Computed values

A neutral O vacancy (next to 2 Cd, 1 Mg and 1 Zn) in MgCdZnO3 (space group Cm) (36-atom cell, from the pure elements) was studied in LDA (remark: doubtful: it includes the strain energy of another functional's geometry), where its formation energy equals 3.26 eV.

Within PBE, orthorhombic CoWP (space group Pnma, no. 62) is found to have a volume of 12.2 Å³ per atom.

hexagonal ScHfSi (space group P63/mmc, no. 194) was studied in PET-OMAD-S (machine-learned potential), where its formation energy equals -0.57 eV per atom.

Within PBE+D3(BJ), a 2D slab of Sn2GeTe3Se3 is found to have a density of states within about 0.4 eV of the Fermi level of 0.390 states/eV per atom.

Within Stillinger-Weber (force field), monoclinic Zn2Cd2S2SeTe (space group Pm, no. 6) is found to have a volume of 25.1 Å³ per atom.

Experimentally, SiO2 (amorphous) has an electron affinity of 0.9 eV (300 K, approximate). The (0001) facet of α-quartz silica (space group P3221, no. 154) (9.1 Å thick layer) was studied in HSE06@PBE, where its electron affinity equals 4.12 eV.

Within LDA, the (010) facet of orthorhombic TiSiO4 (titanium orthosilicate) (space group Cmmm, no. 65) (6.4 Å thick layer) is found to have a computed smallest direct gap of 1.284 eV.

Within PET-OMAD-S (machine-learned potential), a neutral Ta vacancy in trigonal TaWC (space group P3m1, no. 156) (relative to the pure elements, supercell of 27 atoms) is found to have a formation energy of 3.98 eV.

The (11-20) facet of hexagonal Ta2AsP (space group P-6m2, no. 187) (8.3 Å thick layer) was studied in r2SCAN+SOC, where its computed band gap equals 0.00 eV.

In experiments on MgTe (P63mc), the volume is 33.00 Å³/atom (diffraction). Within PET-OMAD-S (machine-learned potential), hexagonal MgTe (magnesium telluride) (space group P6422, no. 181) is found to have a volume of 29.3 Å³ per atom.

Within r2SCAN, the (10-10) facet of trigonal PdNi2 (space group P-3m1, no. 164) (6.9 Å thick layer) is found to have a work function of 4.70 eV.

Within CHGNet 0.3.0+D3(BJ) (machine-learned potential), a 2D slab of rhombohedral Ta2Mo2O11 (space group R-3m, no. 166) (number of layers: 2) is found to have a cleavage energy of 0.46 J/m².

A neutral Ga vacancy in Mg2Ni3Ga (space group R-3m) (24-atom cell, from the pure elements) was studied in vdW-DF-cx (remark: doubtful: it includes the strain energy of another functional's geometry), where its formation energy equals 2.71 eV.

Within PBE, orthorhombic TaNbP2 (space group Imm2, no. 44) (remark: without LO-TO splitting) is found to have a highest zone-center phonon frequency of 391 cm⁻¹.

The (001) facet of orthorhombic TiNiSi2 (space group Pmmn, no. 59) (4.8 Å thick layer) was studied in RPBE, where its work function equals 3.63 eV.

Within r2SCAN, a substitutional P atom in germanium-I (1/54 substitution) (remark: doubtful: it includes the strain energy of another functional's geometry) is found to have a substitution energy of 0.37 eV.

The (010) surface of TaNbAl6 (space group C2/m) (9.6 Å film) was studied in LDA, where its density of states within about 0.2 eV of the Fermi level equals 0.446 states/eV per atom.

Within PBE0@PBE, monoclinic HfZrO4 (HZO) (space group Pc, no. 7) is found to have a computed widest gap near the Fermi level of 6.436 eV and a computed gap between filled and empty levels of 6.436 eV.

Within r2SCAN, an Ag-for-Ca substitution in anhydrite (calcium sulfate) (1/8 substitution) is found to have a net spin moment of the cell of 1 μB and a largest spin moment on one atom of 0.487 μB.

Within PBEsol, a neutral Ti vacancy (site 1 of 2) in orthorhombic NbTi3O8 (space group Cmmm, no. 65) (relative to the pure elements, supercell of 24 atoms) is found to have a formation energy of 9.84 eV.

Within r2SCAN+rVV10, neutral antisite S on the Se sublattice in trigonal Pt3SeS5 (space group P3m1, no. 156) (36-atom host supercell) is found to have a density of states within about 0.4 eV of the Fermi level of 0.106 states/eV per atom.

Within LDA, TaNSe (space group P21/c) is found to have a formation energy of -0.93 eV per atom.

MgInAl10 (space group C2/m) was studied in LDA, where its density of states within about 0.4 eV of the Fermi level equals 0.381 states/eV per atom.

A P-for-Se substitution in trigonal Mo2S3Se (space group P3m1, no. 156) (1/4 substitution) was studied in PBE+D3(BJ), where its lattice constant a equals 3.183 Å, its lattice constant c equals 12.01 Å, its mean distance from the doped site to its 3 nearest neighbours equals 2.410 Å and its change in volume per atom equals -1.575 %.

Within PBEsol, the (001) facet of orthorhombic Na4ZnCdS4 (space group I222, no. 23) (21.8 Å thick layer) is found to have an ionization potential of 4.84 eV.

A P-for-O substitution in ilmenite-type lithium metaarsenate (space group R-3, no. 148) (1/24 substitution) was studied in HSE06@PBE, where its net spin moment of the cell equals 1 μB and its largest spin moment on one atom equals 0.326 μB.

Within r2SCAN, a (11-20)-cut slab of TaN (tantalum nitride) (thickness t ≈ 7 Å) is found to have a work function of 4.55 eV.

The (010) facet of orthorhombic CdZnSe2 (space group Pmc21, no. 26) (14.4 Å thick layer) was studied in HSE06@PBE, where its ionization potential equals 6.17 eV.

The (11-20) surface of Sr2NI (space group R-3m) (7.9 Å film) was studied in HSE06, where its computed band gap equals 1.64 eV.

A neutral O vacancy (next to 1 Cu, 2 Ga and 1 In) in orthorhombic Cu2InGaO4 (space group Pmma, no. 51) (relative to the pure elements, supercell of 32 atoms) was studied in SevenNet-l3i5+D3(BJ) (machine-learned potential), where its formation energy equals 3.77 eV.

The (11-20) facet of rhombohedral Al2AsSb (space group R3m, no. 160) (10.4 Å thick layer) was studied in HSE06, where its electron affinity equals 4.33 eV.

Within PBE+D3(BJ), a 2D slab of orthorhombic Sb4S3Se3 (space group Pmc21, no. 26) (number of layers: 2) (remark: doubtful) is found to have an electron affinity of 4.37 eV.